MoO3 (R-3) | DFT-r2SCAN | mean atomic volume: 13.5 Å³/atom; vs experiment: MoO3 (Pnma): volume = 12.69 Å³/atom (diffraction)
MnNb2O6 (P42/mnm) | r2SCAN+U | mean atomic volume: 11.8 Å³/atom; vs experiment: MnNb2O6 (Pbcn): volume = 11.73 Å³/atom (diffraction)
monoclinic AgCdGa$_6$Te$_{10}$ (C2) | r2SCAN+rVV10 | mean atomic volume: 30.6 Å³/atom
Zn2HfTiN4 (Pmn21) | DFT-r2SCAN | mean atomic volume: 12.6 Å³/atom
GeNb9O9Br20F (Cm) | DFT-r2SCAN | mean atomic volume: 24.7 Å³/atom
monoclinic TlV$_3$O$_8$ (P2$_1$/m) | DFT-r2SCAN | mean atomic volume: 13.7 Å³/atom; vs experiment: volume = 13.55 Å³/atom (diffraction)
tetragonal Y$_5$RhAu$_9$ (I4mm) | DFT-r2SCAN | mean atomic volume: 20.6 Å³/atom
KZn4ScO6 (R-3m) | DFT-r2SCAN | mean atomic volume: 12.4 Å³/atom